Calculated properties

Q: What does HSE06@PBE give for cubic perovskite cesium lead fluoride?
A: The theoretical smallest direct gap is 3.978 eV.

Task: estimate the r2SCAN result for ordered Si0.5Ge0.5 (space group P21/m) (-1% biaxial strain in the (001) plane).
Answer: mean atomic volume 21.0 A^3/atom

Q: What does vdW-DF-C09 give for PbTi2NbO6 (space group R32)?
A: The net spin moment is 0.00 Bohr magnetons per atom.

Task: estimate the PBE+D3(BJ) result for Janus SnSSe (space group P3m1) (+1% biaxial strain in the (0001) plane).
Answer: strain along the (0001) plane normal -1.068 %

Q: What does HSE03 give for PbFe2TiO6 (space group R3)?
A: The theoretical VBM–CBM gap is 2.29 eV.

Task: estimate the r2SCAN result for HfGeSi2O8 (space group Pmm2) (remark: doubtful: it includes the strain energy of another functional's geometry).
Answer: E_f -2.46 eV per atom

Q: What does rVV10 give for NbSi4C3Ge2 (space group P3m1)?
A: The mean atomic volume is 14.7 A^3/atom.

Q: What does PBEsol give for WTi2 (space group I4/mmm) (+1.5% biaxial strain in the (001) plane)?
A: The mean atomic volume is 16.2 A^3/atom.

Task: estimate the PBE+U result for VGa3O6 (space group R3).
Answer: mean atomic volume 10.3 A^3/atom

Task: estimate the MACE-MPA-0+D3(BJ) (machine-learned potential) result for 1T-SnSe2 (space group P-3m1) (-1.5% biaxial strain in the (0001) plane, other dimensions held).
Answer: lowest optical-branch frequency at the BZ center (negative for an imaginary mode) 119.8 cm⁻¹

Task: estimate the PET-OMat-S (machine-learned potential) result for CoAl3 (space group P4/mmm) (remark: without LO-TO splitting).
Answer: highest phonon wavenumber at q = 0 (without LO–TO splitting) 297 cm⁻¹

Task: estimate the LAK result for CoNiAl2 (space group P4/mmm) (+2.4% biaxial strain in the (100) plane).
Answer: mean density of states in a window of roughly ±0.2 eV centred on E_F 0.525 states/eV per atom and mean magnitude of the group velocity on the Fermi surface 3.955 10⁵ m/s

Task: estimate the LDA result for ordered Sn0.5Ge0.5 (space group Fmmm) (+1.2% shear strain between [100] and [010]).
Answer: mean density of states in a window of roughly ±0.2 eV centred on E_F 0.387 states/eV per atom and mean magnitude of the group velocity on the Fermi surface 8.936 10⁵ m/s

Q: What does PBE give for InSbTe3 (space group Immm) (at 6 GPa)?
A: The mean atomic volume is 28.7 A^3/atom.

Task: estimate the MACE-MPA-0 (machine-learned potential) result for WCo3PtNi3 (space group P-4m2).
Answer: mean atomic volume 12.0 A^3/atom

Q: What does r²SCAN+rVV10 give for Ga3B3N5P (space group P3m1)?
A: The ρ_calc is 4.830 g cm⁻³, the mean nearest-neighbour (NN) spacing is 1.708 Å, the lattice parameter a is 2.785 Å, the cell parameter along the c axis is 17.54 Å and the average first-shell bond length around the Ga site is 1.867 Å.

Task: estimate the LDA result for TiVO4 (space group I-4m2) (+3.6% uniaxial strain along [001]).
Answer: net spin moment 0.16 Bohr magnetons per atom

Task: estimate the SCAN result for Zr3TiO8 (space group Amm2).
Answer: theoretical smallest direct gap 3.235 eV

Task: estimate the PBE+D3(BJ) result for LiH2N (space group I-4).
Answer: lowest optical-branch frequency at the BZ center (negative for an imaginary mode) 125.7 cm⁻¹, mean electronic dielectric constant ε_∞ 2.788, zero-frequency electronic refractive index (directional average) 1.670 and birefringence (n_e − n_o) 0.016

Q: What does vdW-DF-cx give for Ba2Zr2Ge3O12 (space group R-3) (remark: doubtful: it includes the strain energy of another functional's geometry)?
A: The E_f is -2.68 eV per atom.

Q: What does GFN1-xTB (tight binding) give for gallium nitride (GaN) (space group P-6m2)?
A: The mean atomic volume is 11.7 A^3/atom.
Experimentally, GaN (P63mc) has a volume of 11.52 Å³/atom (diffraction).

Q: What does PBE give for a sheet of GeSe2 (+0.8% biaxial strain in its plane) (remark: doubtful: the gap is so narrow that the bands may be crossed or inverted)?
A: The theoretical smallest direct gap is 0.482 eV.

Task: estimate the PBE result for Ca3NF3 (space group Pm-3m).
Answer: directionally averaged hole effective mass (harmonic mean) 0.683 m₀

Q: What does r2SCAN give for Mn3Ni3AsP2 (space group P-6) (remark: not the ground state; doubtful: it includes the strain energy of another functional's geometry)?
A: The E_f is -0.53 eV per atom.